Crystal & Space group & System & Theory & Remark & Result & experiment \\
\hline
alpha-molybdenum trichloride & - & -1.2% biaxial strain in the (001) plane & rVV10 & - & cell length a 6.076 Å; lattice parameter b 9.735 Å; c-axis length 6.340 Å; ρ 3.756 g/cm³; average nearest-neighbour interatomic distance 2.429 Å; minimum first-shell coordination distance d$_{min}$ of Cl 2.392 Å & MoCl3 (C2/m): a = 6.112, b = 9.782, c = 6.315 Å (300 K, powder X-ray diffraction, on the paper's own axes); unstrained MoCl3 (α, C2/m): density 3.74 g/cm³ \\
ordered Hf$_{0.25}$Zr$_{0.75}$O$_2$ & Amm2, no. 38 & -4.5% uniaxial strain along [001] & PBE & - & cell length a 3.633 Å; lattice parameter b 7.263 Å; c-axis length 10.06 Å; ρ 7.257 g/cm³; average nearest-neighbour interatomic distance 2.093 Å; minimum first-shell coordination distance d$_{min}$ of Hf 2.085 Å & - \\
Al$_3$As$_2$Sb & P3m1, no. 156 & -1.5% biaxial strain in the (11-20) plane & PBE & - & cell length a 4.135 Å; c-axis length 10.08 Å; ρ 3.877 g/cm³; average nearest-neighbour interatomic distance 2.491 Å; minimum first-shell coordination distance d$_{min}$ of Al 2.460 Å; maximum first-shell Al–neighbour separation r$_{max}$ 2.654 Å & - \\
corundum-type indium(III) oxide & - & - & PBEsol & - & cell length a 5.518 Å; c-axis length 14.55 Å; ρ 7.209 g/cm³; average nearest-neighbour interatomic distance 2.133 Å & a = 5.49, c = 14.52 Å (corundum type), density 7.311 g/cm³ (hexagonal) \\
silicon dioxide & C2/c, no. 15 & +0.8% biaxial strain in the (010) plane & PBE & - & cell length a 9.024 Å; lattice parameter b 5.015 Å; c-axis length 9.050 Å; ρ 2.103 g/cm³; average nearest-neighbour interatomic distance 1.632 Å; minimum first-shell coordination distance d$_{min}$ of O 1.627 Å & unstrained SiO2 (hexagonal quartz-like): density 2.65 g/cm³ \\
FeAsCl & Pmn21 & at 2.5 GPa & PBEsol & - & cell length a 3.367 Å; lattice parameter b 5.683 Å; c-axis length 4.800 Å; ρ 6.010 g/cm³; average nearest-neighbour interatomic distance 2.238 Å; minimum first-shell coordination distance d$_{min}$ of Cl 2.255 Å & - \\
Pd3Zn3SnGe & Pm & - & PBEsol & - & cell length a 4.720 Å; lattice parameter b 4.467 Å; c-axis length 5.784 Å; ρ 9.628 g/cm³; average nearest-neighbour interatomic distance 2.652 Å; cell angle beta (conventional cell) 91.59 deg & - \\
ordered Hf$_{0.75}$Zr$_{0.25}$N & I4/mmm, no. 139 & - & PBE & - & cell length a 4.557 Å; c-axis length 9.107 Å; ρ 11.99 g/cm³; average nearest-neighbour interatomic distance 2.264 Å; minimum first-shell coordination distance d$_{min}$ of N 2.243 Å; maximum first-shell N–neighbour separation r$_{max}$ 2.311 Å & - \\
HfNbTi2O8 & Pmmm & - & r2SCAN & - & cell length a 3.050 Å; lattice parameter b 6.651 Å; c-axis length 6.681 Å; ρ 6.067 g/cm³; average nearest-neighbour interatomic distance 1.993 Å; minimum first-shell coordination distance d$_{min}$ of Hf 2.051 Å & - \\
Na$_2$TaNbO$_6$ & R3, no. 146 & -1.5% biaxial strain in the (0001) plane & PBE & - & cell length a 5.302 Å; c-axis length 16.06 Å; ρ 5.300 g/cm³; average nearest-neighbour interatomic distance 1.998 Å; minimum first-shell coordination distance d$_{min}$ of Na 2.355 Å; maximum first-shell Na–neighbour separation r$_{max}$ 2.508 Å & - \\
rhombohedral Bi & R-3m & +3% uniaxial strain along [1-100] & PBEsol & doubtful: the cells may differ in a second way, such as a distortion that only some of them made, so their differences needn't come from the stated change & cell length a 4.627 Å; c-axis length 11.22 Å; ρ 10.16 g/cm³; average nearest-neighbour interatomic distance 3.071 Å; minimum first-shell coordination distance d$_{min}$ of Bi 3.071 Å; maximum first-shell Bi–neighbour separation r$_{max}$ 3.452 Å & unstrained Bi (R-3m): density 9.78 g/cm³ (printed as specific gravity); unstrained Bi (rhombohedral, R-3m): a = 4.55, c = 11.862 Å \\
SnZn$_3$Te$_4$ & P4/mmm, no. 123 & at 4 GPa & r2SCAN & - & cell length a 4.107 Å; c-axis length 11.44 Å; ρ 7.103 g/cm³; average nearest-neighbour interatomic distance 2.794 Å; minimum first-shell coordination distance d$_{min}$ of Zn 2.747 Å; maximum first-shell Zn–neighbour separation r$_{max}$ 2.951 Å & - \\